{"formula": "In₄P₃Sb", "sg": "Pmm2, No. 25", "xc": "r2SCAN+SOC", "remark": "doubtful: the gap is so narrow that the bands may be inverted", "harmonic mean of the directional hole effective masses [m_0]": 0.079}
{"formula": "BaSrMgAs₂", "sg": "Cmc2₁, No. 36", "case": "at 1 GPa", "xc": "HSE06", "computed Eg^dir [eV]": 1.700}
{"formula": "CaAg₄P₂", "sg": "Cmmm, No. 65", "xc": "HSE06", "volume per atom [A^3/atom]": 19}
{"formula": "IrCuGa₄", "sg": "P4/mmm, No. 123", "xc": "PBEsol", "volume per atom [A^3/atom]": 16}
{"formula": "Sc₄S₇O", "sg": "Cm, No. 8", "xc": "SevenNet-0 (machine-learned potential)", "remark": "doubtful: it relaxed to a cell whose proportions differ from the given one's by over 8%", "K0 [GPa]": 71}
{"formula": "TaW₂MoN₄", "sg": "Amm2, No. 38", "xc": "r2SCAN+SOC", "E_f [eV/atom]": -0.5}
{"formula": "In₂SMoO₈", "sg": "Cmmm, No. 65", "xc": "HSE06", "computed Eg [eV]": 1.8}
{"formula": "W2Ru3Cu3", "sg": "Amm2", "xc": "PET-OMAD-S (machine-learned potential)", "remark": "without LO-TO splitting", "ω_max(Γ) [cm^-1]": 263}
{"formula": "BN", "sg": "F-43m", "case": "+1.2% uniaxial strain along [001]", "experimental value": "unstrained BN (zinc blende, F-43m): highest zone-centre phonon 1055 cm⁻¹ (UV Raman)", "xc": "non-SCC DFTB (tight binding)", "remark": "without LO-TO splitting", "ω_max(Γ) [cm^-1]": 860}
{"formula": "TiRuAl2", "sg": "F-43m", "case": "+2.4% biaxial strain in the (001) plane", "xc": "PBE0", "computed Eg [eV]": 1.7}
{"formula": "NbW₃", "sg": "P4/mmm, No. 123", "xc": "MACE-MPA-0 (machine-learned potential)", "remark": "without LO-TO splitting", "ω_max(Γ) [cm^-1]": 249}
{"formula": "CaIn₂TiO₆", "sg": "R3, No. 146", "case": "at 6 GPa", "xc": "r²SCAN", "unit-cell edge length a [Å]": 5.401, "lattice parameter c [Å]": 14.28, "theoretical density [g/cm^3]": 5.711, "average distance from each atom to its closest neighbor [Å]": 2.021, "distance from oxygen to the closest atom in its first coordination shell [Å]": 1.925, "maximum first-shell O–neighbour separation r_max [Å]": 2.207}
{"formula": "HfZr₃N₄", "sg": "Pmmm, No. 47", "xc": "HSE12s", "D(E) averaged from about 0.2 eV below to about 0.2 eV above EF [states/eV per atom]": 0.278}
{"formula": "YSc₃In₂N₆", "sg": "P3m1, No. 156", "case": "+4.5% biaxial strain in the (10-10) plane", "xc": "HSE06", "computed Eg [eV]": 1.3}
{"formula": "TaIrRhNi", "sg": "Pmmm, No. 47", "xc": "r²SCAN", "E_f [eV/atom]": -0.6}
{"formula": "AlGaSSe₂", "sg": "R3m, No. 160", "xc": "rVV10", "E_f [eV/atom]": -0.8}